Calculated properties

## ordered Hf₀.₅Zr₀.₅S₂, sheet
DFT-LDA results
ionisation energy: 6.4 eV

## TaWSi4 [Cmmm]
DFT (PBEsol) results
ΔE_f: -0.5 eV per atom

## monoclinic InAlGa₂As₄ [Cm]
MACE-MPA-0 (machine-learned potential) results
mean atomic volume: 25 Å3/atom

## orthorhombic CaPbZr₂O₆ [Amm2]
MACE-MPA-0+D3(BJ) (machine-learned potential) results
ΔE_f: -3.0 eV per atom

## rhombohedral ordered Ge₀.₁Si₀.₉ [R3m]
DFT (PBEsol) results
m_h* (harmonic average over directions): 0.206 mₑ

## cubic perovskite lead metastannate
rev-vdW-DF2 results
mean atomic volume: 14 Å3/atom
experiment: PbSnO3 (Fd-3m): volume 15.39 Å³/atom (diffraction)

## trigonal Si₂SeCTe₅ [P3m1]
rev-vdW-DF2 results
ΔE_f: 0.5 eV per atom

## monoclinic HfV₂IrO₈ [C2/m]
PET-OMat-S (machine-learned potential) results
bulk modulus B_0: 227 GPa